Q: What does MACE-MPA-0+D3(BJ) (machine-learned potential) give for SiS2 (space group P42/nmc)?
A: The elastic constant C44 is 11.74 GPa and the Poisson's ratio (Hill average) is 0.266.

Task: estimate the r²SCAN+SOC result for CaNiO₃ (space group Pm3̄m) (remark: doubtful).
Answer: density of states within about 0.2 eV of the Fermi level 0.820 states/eV per atom, largest spin moment on one atom 0.474 μB and largest orbital moment on one atom, in size 0.035 μB

Task: estimate the TASK result for Pb₂AgCuS₂F₂ (space group P4̄m2).
Answer: calculated smallest direct gap 2.369 eV

Q: What does r2SCAN give for Rb₃TeO₃F₃ (space group R3) (lattice parameters set to Cs₃TeO₃F₃ values)?
A: The mean distance to the nearest neighbour is 2.249 Å and the mean distance from the Rb site to its first shell of neighbours is 3.205 Å.

Task: estimate the PBEsol result for K₄CdCl₆ (space group R3̄c) (biaxially strained by +3% in the (0001) plane).
Answer: volume 29.2 Å³/atom
Measurements on unstrained K4CdCl6 (R-3c) find a volume of 28.19 Å³/atom (diffraction).

Task: estimate the G0W0+BSE result for CaBi₂GeO₆ (space group R3) (lattice parameters set to CaBi₂NbO₆ values).
Answer: median energy of the optical transitions 5.825 eV

Task: estimate the HSE06 result for KHBr2 (space group R-3m).
Answer: hole mass (harmonic mean over directions) 1.480 m_e

Task: estimate the PBEsol+SOC result for D022 VPt₃.
Answer: density of states within about 0.2 eV of the Fermi level 0.956 states/eV per atom, largest spin moment on one atom 0.585 μB and largest orbital moment on one atom, in size 0.053 μB
When VPt3 (phase not stated) is measured, the ordered moment is 1 μB (for V, 1.7 K, atomically ordered).

Q: What does HSE06 give for Si (space group C2/m) (biaxially strained by +3.6% in the (010) plane) (remark: doubtful)?
A: The electron effective mass is 0.27 m_e.
Experimentally, unstrained Si (phase not stated) has an electron mass of 0.19 m_e (smallest effective mass).

Q: What does LAK give for SnTi₃C₂Se₂ (space group P3m1)?
A: The density of states within about 0.2 eV of the Fermi level is 0.372 states/eV per atom.

Task: estimate the PBEsol result for BaCoO2 (space group Cmme) (+1.5% biaxial strain in the (010) plane).
Answer: magnetic moment 0.00 μB/atom

Task: estimate the vdW-DF-cx result for PtRuCu₂Al₆ (space group P3m1) (remark: doubtful: it includes the strain energy of another functional's geometry).
Answer: formation energy -0.45 eV/atom

Task: estimate the rev-vdW-DF2 result for Cr₂Se₂ClI (space group Pmm2) (+3% (001) biaxial strain, out-of-plane dimension fixed).
Answer: calculated band gap 0.00 eV

Q: What does r²SCAN+D3(BJ) give for HgF (space group I4/mmm) (at p = 0.5 GPa) (remark: without LO-TO splitting)?
A: The highest zone-center phonon is 336 cm-1.

Q: What does WC give for CaIn₂Pb (space group P4/mmm)?
A: The volume is 26.5 Å³/atom.

Task: estimate the HISS result for CSe₂ (space group P4₂/mnm) (at p = 1 GPa).
Answer: calculated band gap 2.97 eV

Q: What does WC give for Rb₄NaLiB₂P₄ (space group Cm)?
A: The electron effective mass is 0.62 m_e.

Task: estimate the MACE-MPA-0 (machine-learned potential) result for Co₂B₃ (space group P6₃/mmc) (remark: doubtful: it relaxed to a cell whose proportions differ from the given one's by over 8%).
Answer: bulk modulus 251 GPa

Q: What does r2SCAN give for ZrTiFe₂Ir₂Ga₂ (space group I222)?
A: The density is 11.43 g/cm³, the mean distance to the nearest neighbour is 2.603 Å, the lattice constant a is 5.972 Å, the lattice constant b is 6.160 Å and the lattice constant c is 12.24 Å.

Q: What does r²SCAN+D3(BJ) give for C₄H₉NO₂Se (space group P1̄) (-0.5% uniaxial strain parallel to [010]) (remark: doubtful)?
A: The hole mass (harmonic mean over directions) is 2.664 m_e.

Task: estimate the PBEsol+DMFT result for RuWO₅ (space group Amm2) (biaxially strained by -0.75% in the (100) plane).
Answer: largest lasting moment of a d shell in the paramagnet 0.203 μB, largest instantaneous moment of a d shell 1.545 μB and mass enhancement of the quasiparticles 1.206

Task: estimate the SCAN+rVV10 result for Y2Pt10Al3Ga (space group Amm2).
Answer: density of states within about 0.4 eV of the Fermi level 0.232 states/eV per atom

Q: What does PET-OMat-S (machine-learned potential) give for CoFe6 (space group R-3m)?
A: The formation energy is 0.09 eV/atom.

Q: What does r²SCAN+rVV10 give for PbZnSSe (space group R3m) (at 2 GPa)?
A: The change in volume is -4.373 %.